Simulation summary

We ran HSE06@PBE on wurtzite gallium nitride in P6_3mc and found that its computed energy band gap is 2.9 eV. Measurements on GaN (P63mc) find a band gap of 3.4 eV (wurtzite, optical).

We ran B3LYP on galena (lead sulfide) and found that its computed energy band gap is 1.1 eV. In the lab, it shows a band gap of 0.41 eV (cubic, 298 K).

We ran BLYP on Co3PtSi8 in Cmmm and found that its computed energy band gap is 0.0 eV.

We ran LAK on 4H-silicon carbide (under uniaxial strain of -2% in the [11-20] direction) and found that its computed energy band gap is 2.8 eV. In experiments on unstrained SiC (4H, P63mc), the band gap is 3.23 eV (indirect).